- RhCdCl6 [R-3]: PET-OMat-S (machine-learned potential) V/N 24 Å^3/atom
- B20-type MnGe, spins tetrahedral: AM05 calculated VBM–CBM gap 0.0 eV; vs experiment: MnGe (P213): band gap 0 eV (a metal, no gap)
- ordered Co2Si0.5Ge0.5 [Pmn21]: r²SCAN V/N 11 Å^3/atom
- WV3O8 [Immm]: GGA-PBEsol E_form -2.4 eV per atom